Simulation summary

formula	space group	case	theory	remark	result	measured
rock-salt SnSe	Fm-3m	electrons	r2SCAN with spin–orbit coupling	The undoped crystal's own electrons and holes change the coefficient by 10 μV/K or more up to 10¹⁸ per cm³ at 300 K, up to 10¹⁹ at 600 K and up to 10²⁰ at 900 K, and the second set's often at heavier doping and lower temperature too. Those values hang on the gap, and on giving electrons and holes the same relaxation time. r2SCAN usually makes a gap too narrow. HSE06 gives these bands a gap of 0.20 eV	maximum power factor per unit relaxation time (PF/τ) at room temperature 30 ×10¹⁰ W/(m K² s); maximum power factor per unit relaxation time (PF/τ) at 600 K 57 ×10¹⁰ W/(m K² s); maximum power factor per unit relaxation time (PF/τ) at 900 K 92 ×10¹⁰ W/(m K² s)	-
orthorhombic Co3V2O8	Cmc21, #36	-	r2SCAN+U	-	u_rms(Co) along a at 298 K 0.069 Å; b-axis RMS displacement of Co at 298 K 0.081 Å; u_rms of Co along c at 298 K 0.073 Å; u_rms(V) along a at 298 K 0.067 Å; b-axis RMS displacement of V at 298 K 0.061 Å; u_rms of V along c at 298 K 0.063 Å	-
tetragonal Bi2Cu2O2TeSe	P4mm, #99	-	r²SCAN	-	highest polar longitudinal optical phonon frequency 473 cm⁻¹	-
tetragonal CdIn2Se4	I-42m, #121	-	r2SCAN and r2SCAN+rVV10	-	high-frequency dielectric constant 6.80; ionic dielectric constant 3.51; refr. index 2.61; n_max − n_min 0.042; reflectance R (hν < Eg) 0.199; electronic polarisability 31.2 Å³ per formula unit	-
rhombohedral Ag7Zr6F31	R-3, #148	-	r²SCAN	has imaginary modes	most negative phonon frequency -114 cm⁻¹; maximum phonon wavenumber 597 cm⁻¹; highest Γ-point LO phonon wavenumber 597 cm⁻¹	-
monoclinic ordered SrTe0.75Se0.25	P2/c, #13	-	r2SCAN+rVV10	-	Sr phonon band center 108 cm⁻¹; Te phonon band center 93 cm⁻¹; Se phonon band center 110 cm⁻¹	-
tetragonal TiP2S8	P-4n2, #118	-	r2SCAN+rVV10	-	vibrational free energy at 50 K 51 meV atom⁻¹; vibrational free energy at 100 K 48 meV atom⁻¹; vibrational free energy at 200 K 34 meV atom⁻¹; vibrational free energy at 298 K 12 meV atom⁻¹; vibrational free energy at 600 K -96 meV atom⁻¹; vibrational free energy at 1000 K -296 meV atom⁻¹	-
rhombohedral AgAsF6	R-3, #148	-	r²SCAN	-	shortest As–F bond length 1.74 Å; shortest Ag–F bond length 2.48 Å	-
WC-type MoN	-	-	r²SCAN	-	average volume per atom 10.1 A^3/atom	MoN (P63mc): volume 10.01 Å³/atom (diffraction)
monoclinic Li4Ca2MgSi2N6	C2/m, #12	at 600 K	r²SCAN	-	median mean free path (MFP) of heat-conducting phonons 9.2 nm; κ-weighted median phonon speed 5.3 km/s; median heat-carrier lifetime 1.5 ps	-
orthorhombic Ba4AsPO	Cmcm, #63	-	HSE06 with spin–orbit coupling	-	σ/τ (undoped, 600 K) 3.3e-05 ×10¹⁸ per Ω m s; σ/τ (undoped, 900 K) 0.0032 ×10¹⁸ per Ω m s	-
tetragonal ordered Mg0.25Cd0.25Zn0.5Te	I-42m, #121	-	r2SCAN+rVV10	-	u_rms of Mg along c at 298 K 0.127 Å; root-mean-square displacement of magnesium perpendicular to the c axis at 298 K 0.135 Å; u_rms of Cd along c at 298 K 0.134 Å; root-mean-square displacement of cadmium perpendicular to the c axis at 298 K 0.143 Å; u_rms of Zn along c at 298 K 0.135 Å; root-mean-square displacement of zinc perpendicular to the c axis at 298 K 0.133 Å	-
monoclinic BiS2	C2/m, #12	-	r2SCAN+rVV10	without LO-TO splitting	ω_max(Γ) 465 cm⁻¹	-
orthorhombic TiSe5	Cmcm, #63	at 600 K	r2SCAN+rVV10	metallic, and in good metals electrons carry most of the heat; the lattice part leaves out scattering by electrons, so may be too high	phonon thermal conductivity 1.8 W/m·K; κ_lat without phonon-isotope scattering 1.8 W/m·K; polycrystalline lattice thermal conductivity (100 nm grain size) 1.6 W/m·K; phonon thermal diffusivity 1.1 mm²/s; ρc_v 1.68 MJ/(m³ K); heat-capacity-weighted anharmonic linewidth-to-frequency ratio in percent 4.7	-
rhombohedral MgCN2	R-3m, #166	-	r²SCAN	-	ε(0) 8.1	-
monoclinic HfGe2F8	C2/m, #12	holes	r2SCAN with spin–orbit coupling	-	S at carrier concentration 1e+18 cm⁻³ and T = 900 K 814 uV/K; S at carrier concentration 1e+19 cm⁻³ and T = 900 K 615 uV/K; S at carrier concentration 1e+20 cm⁻³ and T = 900 K 416 uV/K; S at carrier concentration 1e+21 cm⁻³ and T = 900 K 216 uV/K	-
monoclinic ordered CuGaSe1.5S0.5	C2, #5	-	r²SCAN	-	rate of change of the top mode's frequency with pressure 7.3 cm-1/GPa; −d ln ω_max/d ln V 1.63; lowest mode Grüneisen constant from 50 cm-1 upwards -0.9; bulk modulus 73 GPa	-
CrSn(PO4)2	P21/m	at 600 K	r2SCAN+U	-	median mean free path (MFP) of heat-conducting phonons 16 nm; κ-weighted median phonon speed 2.8 km/s; median heat-carrier lifetime 5.3 ps	-
triclinic CoMnV4O12	P1, #1	-	r2SCAN+U	-	maximum phonon wavenumber 1012 cm⁻¹; highest Γ-point LO phonon wavenumber 1011 cm⁻¹; ⟨ωph⟩ 393 cm⁻¹; first-moment Debye temperature 755 K; widest phononic band gap 81 cm⁻¹; zero-point energy (ZPE) 73.2 meV atom⁻¹	-
monoclinic Rb2SiS3	C2/m, #12	-	r2SCAN and r2SCAN+rVV10	-	high-frequency dielectric constant 3.30; ionic dielectric constant 3.16; refr. index 1.82; n_max − n_min 0.125; reflectance R (hν < Eg) 0.084; electronic polarisability 18.0 Å³ per formula unit	-
cubic Ba2Ir3O9	I23, #197	-	r²SCAN	-	vibrational free energy at 50 K 63 meV atom⁻¹; vibrational free energy at 100 K 61 meV atom⁻¹; vibrational free energy at 200 K 50 meV atom⁻¹; vibrational free energy at 298 K 32 meV atom⁻¹; vibrational free energy at 600 K -60 meV atom⁻¹; vibrational free energy at 1000 K -239 meV atom⁻¹	-
benitoite-type BaZrSi3O9	-	-	r²SCAN	-	ε(0) 8.9	static permittivity 7.68 (polycrystal, microwave resonance)
cubic ZnCo2Se4	Fd-3m, #227	electrons	HSE06 with spin–orbit coupling	-	S at carrier concentration 1e+18 cm⁻³ and T = 600 K -727 uV/K; S at carrier concentration 1e+19 cm⁻³ and T = 600 K -531 uV/K; S at carrier concentration 1e+20 cm⁻³ and T = 600 K -334 uV/K; S at carrier concentration 1e+21 cm⁻³ and T = 600 K -148 uV/K	-
monoclinic Ge3Te2Se	C2/m, #12	holes	HSE06 with spin–orbit coupling	-	S at carrier concentration 1e+18 cm⁻³ and T = 600 K 318 uV/K; S at carrier concentration 1e+19 cm⁻³ and T = 600 K 234 uV/K; S at carrier concentration 1e+20 cm⁻³ and T = 600 K 158 uV/K; S at carrier concentration 1e+21 cm⁻³ and T = 600 K 65 uV/K	-